Calculated properties

GeSc<sub>2</sub>Se<sub>2</sub>Te<sub>2</sub> [R3m]
functional: r²SCAN
density of states N(E) averaged over approximately E<sub>F</sub> ± 0.2 eV: 0.193 states/eV per atom

MnFe<sub>3</sub>B<sub>4</sub> [Pm]
functional: r²SCAN
density of states N(E) averaged over approximately E<sub>F</sub> ± 0.2 eV: 0.528 states/eV per atom
DOS spin polarization near E<sub>F</sub>: -19.20 %
max. atomic spin moment m<sub>s</sub>: 2.427 μ_B

HfMoN<sub>2</sub> [P3m1]
functional: LDA
density of states N(E) averaged over approximately E<sub>F</sub> ± 0.2 eV: 0.494 states/eV per atom

MgLuIn3Al3 [P-4m2]
functional: GGA-PBE
density of states N(E) averaged over approximately E<sub>F</sub> ± 0.2 eV: 0.421 states/eV per atom

ZrMoPBr [Pmm2]
functional: r²SCAN
density of states N(E) averaged over approximately E<sub>F</sub> ± 0.2 eV: 0.342 states/eV per atom
mean magnitude of the group velocity on the Fermi surface: 4.478 10⁵ m/s

rutile VO2 [P42/mnm]
functional: TPSS
density of states N(E) averaged over approximately E<sub>F</sub> ± 0.2 eV: 0.866 states/eV per atom

bcc potassium
functional: GGA-PBEsol
density of states N(E) averaged over approximately E<sub>F</sub> ± 0.2 eV: 0.749 states/eV per atom
mean magnitude of the group velocity on the Fermi surface: 8.131 10⁵ m/s
Voigt–Reuss–Hill shear modulus: 1.32 GPa
Young's modulus (Voigt–Reuss–Hill average): 3.54 GPa
stiffness matrix element C11: 4.30 GPa
stiffness matrix element C12: 3.58 GPa
experimental value: shear modulus = 1.3 GPa (bcc), Young's modulus = 3.4 GPa, C11 = 4.16 GPa (6 K), C12 = 3.1 GPa (cubic, single crystal, 298 K, adiabatic)

BiAs3Se2Te4 [Imm2], on the lattice of BiSb3Se2Te4
functional: BLYP
density of states N(E) averaged over approximately E<sub>F</sub> ± 0.2 eV: 0.513 states/eV per atom

AgIn [C2/m]
functional: r²SCAN
density of states N(E) averaged over approximately E<sub>F</sub> ± 0.2 eV: 0.303 states/eV per atom
mean magnitude of the group velocity on the Fermi surface: 12.73 10⁵ m/s

gold [I4/mmm]
functional: r²SCAN
density of states N(E) averaged over approximately E<sub>F</sub> ± 0.2 eV: 0.262 states/eV per atom
mean magnitude of the group velocity on the Fermi surface: 14.76 10⁵ m/s

MoNbS2Se2 [P-6m2]
functional: GGA-PBE
density of states N(E) averaged over approximately E<sub>F</sub> ± 0.2 eV: 0.465 states/eV per atom

Fe<sub>6</sub>CoNi [P4/mmm], lattice fixed to that of Fe<sub>6</sub>PtNi
functional: GGA-PBE
density of states N(E) averaged over approximately E<sub>F</sub> ± 0.2 eV: 0.831 states/eV per atom
DOS spin polarization near E<sub>F</sub>: -55.30 %
max. atomic spin moment m<sub>s</sub>: 2.730 μ_B

calcium disilicide [P6/mmm], lattice fixed to that of BaSi<sub>2</sub>
functional: GGA-PBE
density of states N(E) averaged over approximately E<sub>F</sub> ± 0.2 eV: 0.616 states/eV per atom
stiffness matrix element C11: 4.92 GPa
stiffness matrix element C12: 72.30 GPa
stiffness matrix element C13: 7.46 GPa
stiffness matrix element C33: 19.99 GPa
stiffness matrix element C44: 4.60 GPa

MoSiC<sub>2</sub> [R3m]
functional: GGA-PBE
density of states N(E) averaged over approximately E<sub>F</sub> ± 0.2 eV: 0.402 states/eV per atom
mean magnitude of the group velocity on the Fermi surface: 3.040 10⁵ m/s

GaAlP<sub>2</sub>N<sub>4</sub> [Pmm2], lattice fixed to that of GaAlB<sub>2</sub>N<sub>4</sub>
functional: LDA
density of states N(E) averaged over approximately E<sub>F</sub> ± 0.2 eV: 0.251 states/eV per atom

ordered Au<sub>2</sub>Ge<sub>1.5</sub>Si<sub>1.5</sub> [P-6m2]
functional: GGA-PBE
density of states N(E) averaged over approximately E<sub>F</sub> ± 0.2 eV: 0.425 states/eV per atom

MnPdNiIn [F-43m]
functional: revPBE
density of states N(E) averaged over approximately E<sub>F</sub> ± 0.2 eV: 0.564 states/eV per atom
mean magnitude of the group velocity on the Fermi surface: 5.766 10⁵ m/s
DOS spin polarization near E<sub>F</sub>: -28.60 %
max. atomic spin moment m<sub>s</sub>: 3.739 μ_B

PtCoSi<sub>4</sub> [R-3m]
functional: GGA-PBE
density of states N(E) averaged over approximately E<sub>F</sub> ± 0.2 eV: 0.197 states/eV per atom

Ag<sub>3</sub>Cu<sub>3</sub>Sn<sub>2</sub> [Pm], (001) plane strained biaxially by -1.5%
functional: revPBE
density of states N(E) averaged over approximately E<sub>F</sub> ± 0.2 eV: 0.296 states/eV per atom
average in-plane stress (σ<sub>xx</sub> + σ<sub>yy</sub>)/2 (tensile > 0): -1.984 GPa

CoPt<sub>3</sub>Ge<sub>2</sub>Si<sub>2</sub> [P4mm]
functional: WC
density of states N(E) averaged over approximately E<sub>F</sub> ± 0.2 eV: 0.217 states/eV per atom

ScFeGe [P-62m], uniaxially strained by +0.8% along [0001]
functional: GGA-PBE
density of states N(E) averaged over approximately E<sub>F</sub> ± 0.2 eV: 1.002 states/eV per atom
DOS spin polarization near E<sub>F</sub>: -50.55 %
max. atomic spin moment m<sub>s</sub>: 1.966 μ_B
E<sub>strain</sub>: 0.304 meV per atom
applied uniaxial stress (σ > 0 for tension): 0.872 GPa
experimental value: ScFeGe (P-62m): ordered moment = 0.53 μB (for Fe, at 4 K, by neutron diffraction, on a single crystal)

ZrSnSe<sub>2</sub>Te<sub>2</sub>, sheet, uniaxial Δa/a<sub>0</sub> = +1.2%, with a the shortest lattice vector
functional: GGA-PBE
remark: doubtful
density of states N(E) averaged over approximately E<sub>F</sub> ± 0.2 eV: 0.296 states/eV per atom

Sn2S2SeTe [P3m1]
functional: r²SCAN+rVV10
density of states N(E) averaged over approximately E<sub>F</sub> ± 0.2 eV: 0.208 states/eV per atom

FeCoSeTe [Pmm2], ε<sub>biax</sub> = -2.25% in the (001) plane, all other strains zero
functional: RPBE
density of states N(E) averaged over approximately E<sub>F</sub> ± 0.2 eV: 0.625 states/eV per atom
mean magnitude of the group velocity on the Fermi surface: 2.958 10⁵ m/s

ordered AlW<sub>0.5</sub>Mo<sub>0.5</sub> [C2/m]
functional: GGA-PBE
density of states N(E) averaged over approximately E<sub>F</sub> ± 0.2 eV: 0.525 states/eV per atom
mean magnitude of the group velocity on the Fermi surface: 6.346 10⁵ m/s

CuCo<sub>2</sub>AlO<sub>4</sub> [C2/m]
functional: TPSS
density of states N(E) averaged over approximately E<sub>F</sub> ± 0.2 eV: 0.309 states/eV per atom

WTaTe<sub>4</sub> [P-6m2]
functional: LDA
density of states N(E) averaged over approximately E<sub>F</sub> ± 0.2 eV: 0.540 states/eV per atom

Ta<sub>2</sub>Ru<sub>3</sub>Al<sub>3</sub> [Pmmm]
functional: PBE+rVV10L
density of states N(E) averaged over approximately E<sub>F</sub> ± 0.2 eV: 0.470 states/eV per atom

B4N3As [Cm]
functional: GGA-PBE
density of states N(E) averaged over approximately E<sub>F</sub> ± 0.2 eV: 0.017 states/eV per atom

GaAlNAs [R3m], uniaxially strained by -0.5% along [0001]
functional: PBE+D3(BJ)
density of states N(E) averaged over approximately E<sub>F</sub> ± 0.2 eV: 0.147 states/eV per atom

CaGa<sub>2</sub> [P6<sub>3</sub>/mmc], (0001) plane strained biaxially by +1%
functional: GGA-PBEsol
density of states N(E) averaged over approximately E<sub>F</sub> ± 0.2 eV: 0.133 states/eV per atom
E<sub>strain</sub>: 1.736 meV per atom
average in-plane stress (σ<sub>xx</sub> + σ<sub>yy</sub>)/2 (tensile > 0): 1.318 GPa

RuPd<sub>2</sub>NiGe<sub>2</sub> [P-4m2], (001) plane strained biaxially by +1%
functional: PW91
density of states N(E) averaged over approximately E<sub>F</sub> ± 0.2 eV: 0.761 states/eV per atom